Task: estimate the optB88-vdW result for sulvanite VCu₃S₄.
Answer: calculated energy band gap 1.02 eV
When it is measured, the band gap is 1.55 eV (powder, optical spectroscopy).

Task: estimate the PBEsol result for YGG (yttrium gallium garnet).
Answer: unit-cell edge length a 12.260 Å
In the lab, it shows a = 12.27 Å (garnet).

Task: estimate the revPBE result for orthorhombic yttrium fluoride.
Answer: unit-cell edge length a 6.179 Å, cell parameter along the b axis 7.021 Å and length of lattice vector c 5.019 Å
As measured, it has a = 6.367, b = 6.858, c = 4.393 Å (orthorhombic beta-YF3 type, 293 K, Pnma setting, X-ray diffraction, on the paper's own axes).

Q: What does rVV10 give for rutile magnesium fluoride in P4₂/mnm?
A: The calculated minimum direct band gap is 6.64 eV.
In the lab, it shows a band gap of 12.2 eV.

Q: What does r2SCAN give for La2MgTiO6 in P21/c?
A: The unit-cell edge length a is 5.558 Å, the cell parameter along the b axis is 5.588 Å, the length of lattice vector c is 9.624 Å and the lattice parameter β is 125.19 deg.
In the lab, it shows a = 5.564 Å (powder XRD, on the paper's own axes).

Task: estimate the vdW-DF2 result for BaV₆O₁₁ (barium vanadium oxide) in P6₃/mmc.
Answer: total magnetic moment per atom 0.56 μB per atom

Task: estimate the r2SCAN+rVV10 result for the Ti-Rh compound TiRh₃ in Pm3̄m.
Answer: unit-cell edge length a 3.809 Å
As measured, it has a = 3.845 Å (AuCu3 type).

Q: What does vdW-DF2 give for BeAl6O10 in P21/c?
A: The calculated minimum direct band gap is 5.15 eV.

Task: estimate the vdW-DF2 result for tetragonal triuranium silicide.
Answer: E_f -0.22 eV per atom
In the lab, it shows a formation enthalpy of -100 kJ/mol (fluorine bomb calorimetry).

Q: What does optB88-vdW give for DyCuGe (dysprosium copper germanide) in P6₃mc?
A: The V/N is 18.9 Å^3/atom.

Task: estimate the HSE06 result for CsCl-type LuPd in Pm-3m.
Answer: V/N 20.4 Å^3/atom
Experiment gives LuPd (Pm-3m) a volume of 19.91 Å³/atom (diffraction).

Q: What does r2SCANh give for rhombohedral cuprous ferrite?
A: The calculated energy band gap is 1.57 eV.
When it is measured, the band gap is 1.5 eV (delafossite).

Task: estimate the DD-r2SCANH with spin-orbit coupling result for berndtite (tin disulfide) in P3̄m1 (geometry: r2SCAN-rVV10).
Answer: calculated energy band gap 2.61 eV
As measured, SnS2 (P-3m1) has a band gap of 2.2 eV (2H, indirect).

Q: What does revPBE give for Mo₂BC (molybdenum borocarbide) in Cmcm?
A: The polycrystalline shear modulus G is 183 GPa, the orientation-averaged Young's modulus is 458 GPa, the isotropic transverse contraction ratio is 0.253, the second-order elastic constant C11 is 512 GPa, the second-order elastic constant C12 is 199 GPa and the second-order elastic constant C13 is 207 GPa.
In the lab, it shows a Young's modulus of 460 GPa (orthorhombic).

Task: estimate the rVV10 result for Heusler GaFeCo₂.
Answer: unit-cell edge length a 5.746 Å
Experiment gives GaFeCo2 (Fm-3m) a = 5.737 Å.

Q: What does B3LYP give for perovskite lanthanum rhodate?
A: The V/N is 12.9 Å^3/atom.
When it is measured, the volume is 12.43 Å³/atom (294 K, diffraction).